r2SCAN meta-GGA predicts that the (01-12) surface of Ba2LaSbO6 (space group R-3) has an electron affinity (semilocal DFT) of -0.23 eV and an ionization potential (semilocal DFT) of 4.75 eV.
HSE06 hybrid DFT gives Rb<sub>2</sub>TiW<sub>3</sub>O<sub>12</sub> (rubidium titanium tungsten oxide) (space group R-3m, no. 166) a calculated smallest direct gap of 3.95 eV.
r2SCAN meta-GGA predicts that the point defect V<sub>Cd</sub><sup>0</sup> in intermetallic Ba<sub>3</sub>PdCd<sub>3</sub> (space group Imm2, no. 44) (in the cadmium-rich limit) has a ΔE<sub>f</sub> of 0.8 eV.
r2SCAN+rVV10 predicts that Cu2HgSnTe2Se2 (space group Fmm2) has a calculated energy band gap of 0.0 eV.
GGA-PBEsol predicts that Ti<sub>4</sub>Zn<sub>2</sub>O (titanium zinc oxide) (space group C2/m, no. 12) has a volume per atom of 14 Å³/atom.
GW (G0W0@r2SCAN) predicts that Ba3Zr2O7 (space group I4/mmm) (start: r²SCAN) has a calculated energy band gap of 5.2 eV.
r2SCAN+rVV10 gives Y2NiIn2Sn4 (space group Cmmm) a shear modulus μ of 43 GPa and a Young's modulus of 107 GPa.
r2SCAN meta-GGA gives two-layer pseudowollastonite (calcium metasilicate) (remark: without LO-TO splitting) an ω<sub>max</sub>(Γ) of 1171 cm⁻¹.
G0W0 with spin-orbit coupling gives BiInSe<sub>3</sub> (bismuth indium selenide) (space group R3m, no. 160) a calculated energy band gap of 0.6 eV. Experiment gives BiInSe3 (alloy, R-3m) a band gap of 0.85 eV (film, optical).
r2SCAN meta-GGA gives intermetallic Fe<sub>2</sub>Co<sub>5</sub>Sn (space group Pbam, no. 55) a volume per atom of 12 Å³/atom.
r2SCAN+rVV10 predicts that Mg4ZnSe5 (space group Cmc21) has a volume per atom of 25 Å³/atom.
r2SCAN meta-GGA gives MnPdAs (manganese palladium arsenide) (space group F-43m, no. 216) a shear modulus μ of 14 GPa and a Young's modulus of 40 GPa.
r2SCAN meta-GGA predicts that Ta4Nb5W2 (space group P-1) has a calculated energy band gap of 0.0 eV.
r2SCAN meta-GGA predicts that Gd3AsS2 (space group P-3m1) has a magnetic moment of 0.0 μB/atom.
r2SCAN meta-GGA predicts that A15 Nb<sub>3</sub>Ir has a shear modulus μ of 111 GPa and a Young's modulus of 287 GPa.
r2SCAN+rVV10 gives Heusler ScNi2Sn (space group Fm-3m) a magnetic moment of 0.0 μB/atom.